Simulation summary

When fcc Co (collinear AFM, moments changing sign from one (001) plane to the next) is calculated with r²SCAN, the volume per atom is 11.1 Å³/atom. Experimentally, Co (Fm-3m) has a volume of 11.13 Å³/atom (291 K, diffraction).
We ran GGA-PBE on trigonal MoWN₂ [#164] (-1.2% axial strain in the [0001] direction) and found that its average DOS within approximately ±0.2 eV of the Fermi level is 0.439 states/eV per atom, its ⟨v_F⟩ is 7.266 10⁵ m/s, its E_strained − E_unstrained is 2.866 meV atom⁻¹ and its longitudinal stress in uniaxial tension (+) or compression (−) is -7.302 GPa.
When ScAgF4 [R-3m] is calculated with GGA-PBE, the volume per atom is 13.7 Å³/atom.
When orthorhombic HfTi₂ZrO₈ [#47] is calculated with GGA-PBE (remark: doubtful: it includes the strain energy of another functional's geometry), the heat of formation is -3.21 eV/atom.
We ran GW (G₀W₀@PBE) on cubic antiperovskite Sr₃NP and found that its calculated E_g is 1.06 eV.
When orthorhombic HfNb₇C₂N₆ [#25] is calculated with PET-MAD-S 1.6 (machine-learned potential), the volume per atom is 11.0 Å³/atom.
We ran GGA-PBEsol on NbN [Fm-3m] and found that its average DOS within approximately ±0.2 eV of the Fermi level is 0.433 states/eV per atom and its ⟨v_F⟩ is 9.002 10⁵ m/s.
When hexagonal GeSb₄Te₇ [#164] is calculated with GGA-PBEsol (remark: doubtful: it includes the strain energy of another functional's geometry), the heat of formation is -0.11 eV/atom. In the lab, GeSb4Te7 (P-3m1) shows a formation enthalpy of -135.32 kJ/mol (layered tetradymite-like, 298 K, silver-saturated, extrapolated from 455-505 K, EMF of galvanic cells).
We ran GGA-PBE on TlSe [Fm-3m] and found that its volume per atom is 27.9 Å³/atom. In experiments on TlSe (I4/mcm), the volume is 28.02 Å³/atom (diffraction).
When trigonal TiMoN₂ [#164] ((0001) in-plane biaxial strain of +1%) is calculated with r²SCAN, the volume per atom is 10.0 Å³/atom.
When triclinic CrVMoO₇ [#2] is calculated with PBE+U, the cell parameter a is 5.624 angstrom, the unit-cell parameter b is 6.752 angstrom and the lattice constant c is 8.001 angstrom. When CrVMoO7 (P-1) is measured, a = 5.527, b = 6.582, c = 7.865 Å (single crystal, 153 K, single-crystal X-ray diffraction, on the paper's own axes).
When tetragonal GeSb₂Te₄ [#119] is calculated with AM05, the volume per atom is 30.9 Å³/atom.
We ran SevenNet-0+D3(BJ) (machine-learned potential) on monoclinic MgNb₂O₆ [#13] and found that its volume per atom is 11.7 Å³/atom. As measured, MgNb2O6 (Pbcn) has a volume of 11.31 Å³/atom (diffraction).
We ran HSE on rhombohedral LiBiTi₂O₆ [#146] ((0001) in-plane biaxial strain of -1%) and found that its calculated E_g (direct) is 4.183 eV.
When α-Sn [#227] is calculated with LDA, the modulus of rigidity (Hill average) is 27.72 GPa, the modulus of elasticity (Hill average) is 69.16 GPa, the elastic stiffness constant C11 is 72.23 GPa, the elastic stiffness constant C12 is 32.38 GPa, the elastic stiffness constant C44 is 34.58 GPa and the Poisson's ratio (Hill) is 0.248. When Sn (Fd-3m) is measured, the C11 is 69 GPa (gray tin, 300 K), the C12 is 29.3 GPa (semiconducting form) and the C44 is 36.2 GPa (semiconducting form). When Sn (I41/amd) is measured, the shear modulus is 18 GPa (cast). When Sn (body-centred tetragonal, I41/amd) is measured, the Young's modulus is 55 GPa. When Sn (tetragonal, I41/amd) is measured, the Poisson's ratio is 0.33 (298 K).
When rhombohedral Hf₂CN [#166] ((0001) in-plane biaxial strain of +1%) is calculated with GGA-PBEsol, the average DOS within approximately ±0.2 eV of the Fermi level is 0.221 states/eV per atom, the ⟨v_F⟩ is 9.033 10⁵ m/s and the mean in-plane normal stress in the tension-positive convention is 5.557 GPa.
We ran SevenNet-l3i5 (machine-learned potential) on trigonal Cu₂AlGaO₄ [#164] and found that its modulus of rigidity (Hill average) is 64.07 GPa, its modulus of elasticity (Hill average) is 170.1 GPa, its elastic stiffness constant C11 is 239.1 GPa, its elastic stiffness constant C12 is 80.40 GPa, its elastic stiffness constant C13 is 106.0 GPa and its elastic stiffness constant C33 is 508.7 GPa.
When tetragonal PbAl₂HfO₆ [#123] is calculated with GGA-PBEsol (remark: doubtful), the orientationally averaged effective hole mass (harmonic average) is 0.458 m_e.
We ran r²SCAN on tetragonal GeSiO₄ [#82] and found that its electron band mass is 0.54 m_e.
We ran EAM (force field) on CoNiAl2 [R3m] (remark: doubtful: it relaxed to a cell whose proportions differ from the given one's by over 8%) and found that its elastic stiffness constant C44 is 37.08 GPa, its Poisson's ratio (Hill) is 0.295, its longitudinal sound velocity v_l (polycrystalline) is 4.929 km s⁻¹, its shear sound speed (polycrystalline) is 2.657 km s⁻¹ and its Debye characteristic temperature from elastic data is 369.5 K.
We ran GGA-PBEsol on cubic Sn₃SiGe₄ [#215] and found that its volume per atom is 26.5 Å³/atom.
We ran WC on cubic Ba₂RuTaO₆ [#225] (+3% axial strain in the [001] direction) and found that its average DOS within approximately ±0.2 eV of the Fermi level is 0.366 states/eV per atom, its spin polarisation in the vicinity of the Fermi level is -71.07 % and its largest single-site spin moment (m_max) is 0.628 Bohr magnetons.
We ran GGA-PBEsol on Na2GeWSe6 [R3] and found that its ρ_calc is 5.164 g/cm3, its average nearest-neighbor distance is 2.526 angstrom, its cell parameter a is 6.688 angstrom, its lattice constant c is 19.33 angstrom and its average distance from the Na site to its 6 nearest neighbors is 2.996 angstrom.
We ran GGA-PBEsol on cubic ScNiAs [#216] and found that its elastic stiffness constant C44 is 77.86 GPa, its Poisson's ratio (Hill) is 0.258, its longitudinal sound velocity v_l (polycrystalline) is 6.067 km s⁻¹, its shear sound speed (polycrystalline) is 3.465 km s⁻¹ and its Debye characteristic temperature from elastic data is 455.6 K.